Calculated properties

* C4H10Br2CuN10 (#2): HSE06+D3(BJ) largest spin moment on one atom 0.655 μB
* InGaAl2N3P (#44): vdW-DF calculated band gap 0.0 eV
* In5SbAs4 (#139), at 2 GPa: r2SCAN change in volume -2.754 %
* 2H-WSe2 (#194): r2SCAN hole mass (harmonic mean over directions) 0.842 m_e; vs measured: WSe2 (single layer, P63/mmc): hole mass = 0.54 m_e (monolayer, film, ARPES)